Computed values

Calculations on a freestanding sheet of TaTe2 (space group P6_3/mmc) (2-layer) with PBE yield a work function of 4.97 eV.
With LDA, we obtain for a (11-20) slab of HgZnSeTe (space group R3m) (film 8.5 angstroms in thickness) an ionization potential of 5.41 eV.
Calculations on a freestanding sheet of NbSe2 (space group P6_3/mmc) (1 monolayer) with LDA (remark: doubtful: it includes the strain energy of another functional's geometry) yield a formation energy of -0.82 eV/atom.
With SevenNet-l3i5 (machine-learned potential), we obtain for a neutral Y-on-K antisite in KYOS (space group Pmm2) (32-atom cell, from the pure elements) a formation energy of -0.85 eV.
With PBEsol, we obtain for a (10-10) slab of SnGe (space group P6_3/mmc) (film 10.0 angstroms in thickness) a work function of 4.14 eV.
With PBE, we obtain for Ba3SiO5 (space group I4/mcm) (remark: doubtful: it includes the strain energy of another functional's geometry) a formation energy of -2.80 eV/atom.
Calculations on Cu substituting for Co in orthorhombic CoTe2 (space group Pnnm) (1 in 8) with PBE yield a density of states within about 0.4 eV of the Fermi level of 0.684 states/eV per atom and a largest spin moment on one atom of 0.001 μB.
Calculations on the (100) surface of theta-Al2O3 (space group C2/m) (11.5 Å film) with PBE (remark: doubtful: it includes the strain energy of another functional's geometry) yield a surface energy of 0.59 J/m2. As measured, Al2O3 (phase not stated) has a mean surface energy of 0.905 J/m² (face).
Calculations on a (010) slab of HfTaCrN3 (space group Imm2) (film 4.4 angstroms in thickness) with PBEsol yield a work function of 3.28 eV.
Calculations on a (100) slab of VCo3 (space group I4/mmm) (film 6.9 angstroms in thickness) with MEAM (force field) yield a surface energy of 2.36 J/m2.
With PBE, we obtain for Br_Te in BaCd2CTe (space group P3m1) (1/6 substitution) (remark: doubtful: the moment doesn't fit the electron count, so bands are partly filled on this k-mesh) a net spin moment of the cell of 0.778 μB and a largest spin moment on one atom of 0.044 μB.
Calculations on Cu2MnSn (space group Cmcm) with MACE-MPA-0 (machine-learned potential) yield a bulk modulus of 91 GPa.
Calculations on zinc-blende GaAs (space group F-43m) with MACE-MPA-0 (machine-learned potential) yield a volume of 23.6 Å³/atom. Experiment gives it a volume of 22.59 Å³/atom (diffraction).
Calculations on V_Se× in a sheet of Ge2SSe (32 atoms per supercell) with revPBE (remark: doubtful) yield an electron affinity of 3.51 eV.
Calculations on Sr3Ca3Nb2O8 (space group Fmmm) with SevenNet-l3i5 (machine-learned potential) yield a formation energy of -2.19 eV/atom.
With LDA, we obtain for a sheet of NbWS2Se2 (space group Cm) (1 layer) a density of states within about 0.2 eV of the Fermi level of 0.537 states/eV per atom.
Calculations on a neutral N interstitial in In5BN6 (space group Cm) (36-atom cell, from the pure elements) with r2SCAN+D4 yield a formation energy of 2.06 eV.
Calculations on Ga_Ti in TiMoS2Te2 (space group P3m1) (1/4 substitution) with PBE+D3(BJ) yield a substitution energy of 2.23 eV.
With PBE, we obtain for W_V in C15 HfV2 (space group Fd-3m) (1/16 substitution) a substitution energy of -0.52 eV.
Calculations on V_Os× in hcp Os (36-atom host supercell, chemical potentials taken from the elemental phases) with LAK (remark: doubtful: it includes the strain energy of another functional's geometry) yield a formation energy of 2.56 eV.
Calculations on a freestanding sheet of HfSeTe (space group P3m1) (3-layer) with LDA (VWN) yield a density of states within about 0.2 eV of the Fermi level of 0.238 states/eV per atom.
Calculations on Si_i× in Co4NiSi10 (space group P-1) (30 atoms per supercell) with LDA yield a density of states within about 0.4 eV of the Fermi level of 0.229 states/eV per atom.
Calculations on V_O× (site 1 of 4) in Te6O11Br2 (space group Cmcm) (38-atom host supercell, chemical potentials taken from the elemental phases) with PBE+D3(BJ) yield a formation energy of 2.60 eV.
Calculations on CoOs5 (space group R32) with PBEsol yield a resistivity times mean free path, ρλ (along c) of 4.985 10⁻¹⁶ Ω m² and an energy of mixing from Os and Co in the P63/mmc structure of 53.69 meV/atom.
Calculations on Al_Rh× in Rh3Al (space group P6_3/mmc) (24 atoms per supercell) with LDA yield a density of states within about 0.4 eV of the Fermi level of 0.969 states/eV per atom.
Calculations on a (100) slab of LiBeAs (space group P4/nmm) (film 9.4 angstroms in thickness) with AM05 yield an ionization potential of 4.17 eV.
With HSE06, we obtain for RbNiCl3 (space group P63/mmc) (remark: not the ground state) a largest spin moment on one atom of 1.589 μB. In the lab, RbNiCl3 (P63/mmc) shows an ordered moment of 1.5 μB (hexagonal, for Ni, 4.2 K).
With r2SCAN+D3(BJ), we obtain for Cl_S (next to 3 Hf) in Hf2ZrS2Se4 (space group P3m1) (12.5% Cl-doped) a lattice constant a of 3.710 Å, a lattice constant c of 18.28 Å, a mean distance from the doped site to its 3 nearest neighbours of 2.675 Å and a change in volume per atom of -0.190 %.
Calculations on a (11-20) slab of InGaS3 (space group R3c) (film 12.7 angstroms in thickness) with HSE06@PBE yield a calculated band gap of 2.44 eV. In experiments on bulk InGaS3 (P61), the band gap is 2.73 eV (imaging spectroscopic ellipsometry).
Calculations on Cu2IBr (space group P-4m2) with PBEsol yield a highest zone-centre vibration of the computed cell of 167.2 cm⁻¹ and an energy of mixing from CuI and CuBr in the F-43m structure of 7.529 meV/atom.
Calculations on B substituting for C in NbC (space group I4/mmm) (under +1.6% of biaxial strain in the (001) plane, 1 in 16) with PBEsol yield a density of states within about 0.4 eV of the Fermi level of 0.375 states/eV per atom.
Calculations on In5N2P3 (space group Imm2) with PET-OMAD-S (machine-learned potential) yield a volume of 20.8 Å³/atom.